Computed values

magnesium silicon nitride [R3m]
functional: PBE
density: 3.002 g/cm³
mean distance to the nearest neighbour: 1.798 Å
lattice constant a: 3.103 Å
lattice constant c: 16.00 Å
mean distance from the Mg site to its 4 nearest neighbours: 2.021 Å
experimental value: MgSiN2 (Pna21): density = 3.12 g/cm³ (X-ray density, X-ray powder diffraction)

Sr2CoO2Br2 [I4/mmm]
functional: PBE+D3(BJ)
density: 5.260 g/cm³
mean distance to the nearest neighbour: 2.446 Å
lattice constant a: 4.037 Å
lattice constant c: 16.50 Å
mean distance from the Co site to its 4 nearest neighbours: 2.019 Å
experimental value: a = 4.089, c = 16.408 Å (powder X-ray diffraction)

Hf3S4Se2 [P3m1]
functional: PBE+D3(BJ)
density: 6.764 g/cm³
mean distance to the nearest neighbour: 2.565 Å
lattice constant a: 3.637 Å
lattice constant c: 17.60 Å

Ti2TaNi3Ge3 [Amm2]
functional: PBE
density: 8.754 g/cm³
mean distance to the nearest neighbour: 2.475 Å
lattice constant a: 3.722 Å
lattice constant b: 10.87 Å
lattice constant c: 6.291 Å
mean distance from the Ni site to its first shell of neighbours: 2.667 Å

CaGa [Cmcm]
functional: PBE
density: 3.477 g/cm³
mean distance to the nearest neighbour: 2.930 Å
lattice constant a: 4.115 Å
lattice constant b: 11.53 Å
lattice constant c: 4.420 Å
mean distance from the Ga site to its 2 nearest neighbours: 2.708 Å
experimental value: a = 4.193, b = 11.447, c = 4.385 Å (diffraction, on the paper's own axes)

Ga6InAs3Sb4 [R3m]
functional: PBE
density: 5.228 g/cm³
mean distance to the nearest neighbour: 2.593 Å
lattice constant a: 4.302 Å
lattice constant c: 74.02 Å
mean distance from the In site to its 4 nearest neighbours: 2.743 Å

Ga5PAs3Sb [R3m]
functional: PBEsol
density: 5.180 g/cm³
mean distance to the nearest neighbour: 2.439 Å
lattice constant a: 4.037 Å
lattice constant c: 49.48 Å
mean distance from the Ga site to its 4 nearest neighbours: 2.474 Å

PtCoNiPdSi8 [R3m]
functional: PBE
density: 6.067 g/cm³
mean distance to the nearest neighbour: 2.367 Å
lattice constant a: 3.942 Å
lattice constant c: 39.29 Å
mean distance from the Pt site to its 8 nearest neighbours: 2.490 Å

Hf3SnO8 [P-43m]
functional: PBEsol
density: 9.965 g/cm³
mean distance to the nearest neighbour: 2.054 Å
lattice constant a: 5.070 Å
mean distance from the Sn site to its 4 nearest neighbours: 1.979 Å

In3GaAl2N6 [P3m1], P3m1 order with 0% unlike pairs
functional: PBEsol
density: 5.847 g/cm³
mean distance to the nearest neighbour: 1.978 Å
lattice constant a: 3.325 Å
lattice constant c: 32.75 Å

RuZr2N3 [P-3m1]
functional: PBE
density: 8.041 g/cm³
mean distance to the nearest neighbour: 2.219 Å
lattice constant a: 3.290 Å
lattice constant c: 7.172 Å
mean distance from the Ru site to its 6 nearest neighbours: 2.153 Å

LaAlO3 [I4/mcm]
functional: PBEsol
density: 6.588 g/cm³
mean distance to the nearest neighbour: 2.022 Å
lattice constant a: 5.329 Å
lattice constant c: 7.593 Å
mean distance from the La site to its 4 nearest neighbours: 2.515 Å
experimental value: LaAlO3 (perovskite, R-3c): density = 6.532 g/cm³ (from unit-cell volume)

WC-type tantalum monoarsenide
functional: PBEsol
density: 12.45 g/cm³
mean distance to the nearest neighbour: 2.606 Å
lattice constant a: 3.375 Å
lattice constant c: 3.459 Å
mean distance from the As site to its 6 nearest neighbours: 2.606 Å

PtTi2 [Fm-3m]
functional: PBEsol
density: 8.751 g/cm³
mean distance to the nearest neighbour: 2.617 Å
lattice constant a: 6.044 Å
mean distance from the Ti site to its 4 nearest neighbours: 2.617 Å

HfRuC [P-62m]
functional: PBE
density: 12.87 g/cm³
mean distance to the nearest neighbour: 2.371 Å
lattice constant a: 6.305 Å
lattice constant c: 3.279 Å
mean distance from the Hf site to its 11 nearest neighbours: 2.665 Å

Li2HfTa [Pmm2]
functional: PBEsol
density: 8.417 g/cm³
mean distance to the nearest neighbour: 2.780 Å
lattice constant a: 2.812 Å
lattice constant b: 5.332 Å
lattice constant c: 4.912 Å
mean distance from the Hf site to its 12 nearest neighbours: 2.983 Å